ScTiCoPd<sub>4</sub>Pt (P4/mmm) by r2SCAN → ρ 10.83 g cm⁻³, ΔE vs. competing phases 42 meV atom⁻¹, crystal binding energy relative to isolated atoms 5.16 eV atom⁻¹, Fermi-level density of states 0.42 per eV per atom
TiMo6Se2S6 (R-3) by r2SCAN → heat of formation -0.77 eV atom⁻¹
HgF2 (Fm-3m) by HSE06 → theoretical band gap 2.90 eV
CrVSiO4F (C2/c) by a test of r2SCAN's magnetic order (no splitting calculated) (remark: not an altermagnet) → average altermagnetic spin splitting (HSE06) 0.000 eV
Ti2SnO5 (Pnma) by r2SCAN+rVV10 → heat of formation -2.80 eV atom⁻¹
Nb<sub>2</sub>N<sub>3</sub> (Pnma) by r2SCAN → bulk modulus B<sub>0</sub> 327 GPa [experiment: bulk modulus 300 GPa (compression in a diamond anvil cell)]
LaAu2InO4 (P-3) by r2SCAN → theoretical smallest direct band-gap energy E<sub>g</sub>,dir 0.73 eV
CrWO<sub>4</sub> (I4<sub>1</sub>md) by r2SCAN+U → E<sub>FM</sub> − E<sub>min</sub> (minimum over collinear and non-collinear orders) 0.0 meV per magnetic atom
Zr<sub>2</sub>SiN<sub>4</sub> (P-4m2) by r2SCAN → atomic volume 11.9 Å³ per atom
RbCo5Ti5F36 (P-1) by r2SCAN+U → heat of formation -2.94 eV atom⁻¹
Ni<sub>7</sub>Zn (Fm-3m) by PBEsol → bulk modulus B<sub>0</sub> 215 GPa
CaMg<sub>5</sub>Zn<sub>3</sub>P<sub>6</sub>(10-10) (P31m) by r2SCAN → surface energy 0.87 J/m2
defect chalcopyrite ZnAl<sub>2</sub>Te<sub>4</sub> by r2SCAN+rVV10 → ρ 4.91 g cm⁻³, ΔE vs. competing phases -24 meV atom⁻¹, crystal binding energy relative to isolated atoms 3.29 eV atom⁻¹ [experiment: density 4.95 g/cm³ (defect chalcopyrite, structure uncertain)]
zircon-type ScPO<sub>4</sub> by r2SCAN → high-frequency dielectric constant ε<sub>∞</sub> (r2SCAN) 3.55
NiSn<sub>2</sub>O<sub>5</sub> (Cmcm) by r2SCAN+U+rVV10 → heat of formation -1.68 eV atom⁻¹
Co<sub>5</sub>SiP<sub>2</sub> (P-3m1) by r2SCAN+rVV10 → largest atom-resolved magnetic moment 0.74 μB, magnetisation μ<sub>0M</sub> 0.00 T, absolute spin polarisation at the Fermi level 0.00 %, magnetic energy difference ΔE = E<sub>other</sub> − E<sub>FM</sub> (lowest-energy other order) -17 meV per magnetic atom
K<sub>2</sub>Mg<sub>2</sub>Al<sub>2</sub>(OH)F<sub>11</sub>(010) (P2<sub>1</sub>2<sub>1</sub>2<sub>1</sub>) by r2SCAN → VBM depth below vacuum 7.17 eV
Bi<sub>2</sub>NiS<sub>5</sub> (C2/m) by r2SCAN+rVV10 → largest atom-resolved magnetic moment 1.35 μB, magnetisation μ<sub>0M</sub> 0.00 T, magnetic energy difference ΔE = E<sub>other</sub> − E<sub>FM</sub> (lowest-energy other order) -25 meV per magnetic atom
SrCu3O4 (Pm-3n) by r2SCAN+U → net magnetic moment per magnetic atom with unconstrained spin directions 0.00 μB
CsCl-type CsAu by r2SCAN → atomic volume 39.0 Å³ per atom [experiment: volume 38.60 Å³/atom (293 K, diffraction)]
NaCrP<sub>2</sub>S<sub>6</sub>(101) (Fdd2) by r2SCAN (remark: may be polar) → surface energy 0.35 J/m2
wurtzite MgSe (P63mc) by r2SCAN → bulk modulus B<sub>0</sub> 50 GPa [experiment: MgSe (Fm-3m): bulk modulus 62.8 GPa (powder, energy-dispersive X-ray diffraction under pressure)]
SF2 (P42/mnm) by r2SCAN+rVV10 → atomic volume 20.4 Å³ per atom
Ti<sub>6</sub>Ge<sub>5</sub> (Ibam) by r2SCAN → shear modulus 93 GPa, elastic modulus (E) 227 GPa